- Cd4BeS5 in I-4m2: DFT-PBEsol C13 59.18 GPa, C33 93.32 GPa, C44 28.44 GPa, Poisson's ratio (Hill) 0.354, longitudinal wave velocity of the polycrystalline aggregate 4.538 km s⁻¹, transverse acoustic velocity v<sub>T</sub> in polycrystalline form 2.155 km s⁻¹
- NaScCu<sub>2</sub>Cl<sub>6</sub> in R-3: HSEsol+SOC (remark: doubtful) hole effective mass m<sub>h</sub>* harmonically averaged over directions 2.028 m0
- ordered ZrSe<sub>1.5</sub>Te<sub>0.5</sub> in P3m1: vdW-DF-cx volume 25.6 Å³/atom
- KTlSSe in I212121: GW (G₀W₀@HSE06) computed minimum direct band gap 2.083 eV
- YC2 in Fmmm: HISS+SOC volume 13.8 Å³/atom; vs measured: YC2 (I4/mmm): volume 13.95 Å³/atom (diffraction)
- SrCaAuBi in F-43m: BEEF-vdW bulk modulus B<sub>0</sub> 35 GPa
- CoCu in P6<sub>3</sub>/mmc: SOGGA volume 10.8 Å³/atom
- Sr<sub>2</sub>Sb<sub>2</sub>O<sub>7</sub> weberite: DFT-r2SCAN ΔH<sub>f</sub> -2.34 eV per atom